Q: What does GFN1-xTB (tight binding) give for ordered Ga0.4Al0.6P0.6As0.4 (space group R3m, No. 160) (uniaxially strained by +2.25% along [0001])?
A: The V/N is 22.4 Å³/atom.

Task: estimate the DFT-PBE result for Ti5Sn3 (space group P63/mcm, No. 193).
Answer: V/N 19.2 Å³/atom
When it is measured, the volume is 19.13 Å³/atom (diffraction).

Task: estimate the Tersoff (force field) result for zinc-blende SiGe (space group F-43m) (at 3 GPa).
Answer: V/N 20.6 Å³/atom

Q: What does DFT-PBEsol give for ordered Cd0.5Zn0.5S0.75Se0.25 (space group P3m1, No. 156) ((0001)-plane biaxial strain: +3%)?
A: The V/N is 23.5 Å³/atom.

Task: estimate the DFT-PBEsol result for B-α CsSnI3.
Answer: V/N 46.7 Å³/atom
As measured, CsSnI3 (Pnma) has a volume of 43.59 Å³/atom (300 K, diffraction).

Q: What does DFT-PBEsol give for ordered NiGe0.25Si0.75 (space group R3, No. 146)?
A: The V/N is 11.5 Å³/atom.

Task: estimate the PBE+rVV10L result for C (space group R-3m) (+1% uniaxial strain along [11-20]).
Answer: V/N 9.5 Å³/atom
When unstrained C (Fd-3m) is measured, the volume is 5.67 Å³/atom (293 K, diffraction).

Q: What does DFT (LDA) give for KInOSe (space group Pmm2, No. 25) (uniaxially strained by -2.4% along [100])?
A: The V/N is 24.3 Å³/atom.

Q: What does PET-MAD-S 1.6+D3(BJ) (machine-learned potential) give for ZnSe?
A: The V/N is 22.3 Å³/atom.
Measurements on ZnSe (F-43m) find a volume of 22.76 Å³/atom (diffraction).

Q: What does PET-OMat-S (machine-learned potential) give for PdNiGeSi (space group P4mm, No. 99) ((100)-plane biaxial strain: -0.8%)?
A: The V/N is 13.9 Å³/atom.

Q: What does PET-OMat-S (machine-learned potential) give for ordered W0.5Mo0.5 (space group Cmmm, No. 65) (uniaxially strained by +0.8% along [001])?
A: The V/N is 16.0 Å³/atom.

Task: estimate the DFT-PBEsol result for Au2AgSb (space group Amm2, No. 38).
Answer: V/N 18.9 Å³/atom

Q: What does Stillinger-Weber (force field) give for hexagonal CdTe?
A: The V/N is 34.0 Å³/atom.
When CdTe (F-43m) is measured, the volume is 34.01 Å³/atom (diffraction).

Q: What does PW91 give for ZnGeN2 (space group R3m, No. 160) ((0001)-plane biaxial strain: +1.6%)?
A: The V/N is 12.4 Å³/atom.
Experiment gives unstrained ZnGeN2 (Pna21) a volume of 11.40 Å³/atom (diffraction).

Task: estimate the DFT-r2SCAN result for Pu2C3-type Y2C3 ((001)-plane biaxial strain: +0.75%).
Answer: V/N 14.2 Å³/atom

Task: estimate the DFT-PBE result for B2 CsAu (at a pressure of 1 GPa).
Answer: V/N 38.8 Å³/atom
Experiment gives CsAu (Pm-3m) at ambient pressure a volume of 38.60 Å³/atom (293 K, diffraction).

Task: estimate the DFT-PBEsol result for antiperovskite La3InO.
Answer: V/N 25.1 Å³/atom

Task: estimate the DFT-PBE result for ordered Ge2.5Si0.5N4 (space group R-3m, No. 166).
Answer: V/N 9.9 Å³/atom

Q: What does SevenNet-l3i5 (machine-learned potential) give for CoNiCu (space group Imm2, No. 44) ((100)-plane biaxial strain: -1.5%)?
A: The V/N is 10.7 Å³/atom.

Q: What does DFT-PBEsol give for cubic perovskite KMnF3 (space group Pm-3m)?
A: The V/N is 14.4 Å³/atom.
Experimentally, it has a volume of 14.68 Å³/atom (240 K, diffraction).

Q: What does PET-OMat-S (machine-learned potential) give for Cu2ZnSnS4 (space group I-42m)?
A: The V/N is 20.3 Å³/atom.
As measured, Cu2ZnSnS4 (I-4) has a volume of 20.02 Å³/atom (293 K, diffraction).

Q: What does PBE+U give for SrHoFe2O5 (space group P4/nmm)?
A: The V/N is 13.0 Å³/atom.

Q: What does SevenNet-0 (machine-learned potential) give for FePt3 (space group P4/mmm, No. 123)?
A: The V/N is 14.6 Å³/atom.
In experiments on FePt3 (Pm-3m), the volume is 14.42 Å³/atom (diffraction).

Q: What does PET-MAD-S 1.6 (machine-learned potential) give for Al5GaP6 (space group P31m, No. 157) ((0001)-plane biaxial strain: +0.8%)?
A: The V/N is 20.8 Å³/atom.